DFT results

Task: estimate the DFT (PBEsol) result for ScCuIn in P-62m.
Answer: volume 18.0 Å³ per atom

Q: What does PET-OMat-S (machine-learned potential) give for Na2ZnCl2Br2 in Cmmm?
A: The volume is 26.4 Å³ per atom.

Q: What does DFT (PBEsol) give for LuLi5 in C2/m?
A: The volume is 21.1 Å³ per atom.

Task: estimate the MACE-MPA-0 (machine-learned potential) result for ordered AlAs0.2Sb0.8 in Imm2.
Answer: volume 28.5 Å³ per atom

Task: estimate the HSE06 hybrid DFT result for FrCsH2O2 in Cm.
Answer: volume 20.2 Å³ per atom

Q: What does r2SCAN meta-GGA give for Ti8AgAuGa6 in I4/mmm?
A: The volume is 15.8 Å³ per atom.

Task: estimate the r2SCAN meta-GGA result for TaNi3 in R-3m.
Answer: volume 12.0 Å³ per atom
Measurements on TaNi3 (Pmmn) find a volume of 12.22 Å³/atom (diffraction).

Q: What does rev-vdW-DF2 give for Ta3WSeTe7 in Cm?
A: The volume is 26.0 Å³ per atom.

Q: What does DFT (PBEsol) give for ordered KNaSe0.5Te0.5 in P4mm?
A: The volume is 31.1 Å³ per atom.

Task: estimate the DFT (PBEsol) result for cubic SrTiO3 in Pm-3m.
Answer: volume 11.8 Å³ per atom
Experiment gives it a volume of 11.91 Å³/atom (diffraction).

Q: What does DFT (PBEsol) give for InGaTe3 in P2_1/c?
A: The volume is 32.9 Å³ per atom.

Task: estimate the PET-OMAD-S (machine-learned potential) result for W2B3 in Imm2.
Answer: volume 9.6 Å³ per atom

Task: estimate the DFT (PBEsol) result for CaCuTeF in P4/nmm.
Answer: volume 18.3 Å³ per atom

Q: What does DFT (PBEsol) give for BaIr2GaSn in P4/nmm?
A: The volume is 21.2 Å³ per atom.

Q: What does r2SCAN meta-GGA give for VPt4 in I4/m?
A: The volume is 14.8 Å³ per atom.

Q: What does EAM (force field) give for Fe7Ni3 in C2/m?
A: The volume is 11.5 Å³ per atom.

Q: What does DFT (PBEsol) give for Sr2UNiO6 in Fm-3m?
A: The volume is 13.3 Å³ per atom.

Task: estimate the DFT (PBEsol) result for Sr3SiO in Imma.
Answer: volume 25.0 Å³ per atom
In experiments on Sr3SiO (Pnma), the volume is 25.54 Å³/atom (diffraction).

Q: What does rev-vdW-DF2 give for LuCl2Br in C2/m?
A: The volume is 29.8 Å³ per atom.

Task: estimate the r2SCAN meta-GGA result for ordered MgGe0.5Si0.5As2 in I-4.
Answer: volume 24.1 Å³ per atom

Task: estimate the PET-MAD-S 1.6 (machine-learned potential) result for Al4GaN3As2 in P1.
Answer: volume 14.5 Å³ per atom

Q: What does DFT (PBEsol) give for NbFeCoGa in F-43m?
A: The volume is 12.6 Å³ per atom.

Q: What does r2SCAN meta-GGA give for AgAu3Cd2O8 in P-1?
A: The volume is 12.7 Å³ per atom.

Task: estimate the r2SCAN+D3(BJ)-ATM result for ordered Hf0.25Ti0.75MoN in I4mm.
Answer: volume 12.1 Å³ per atom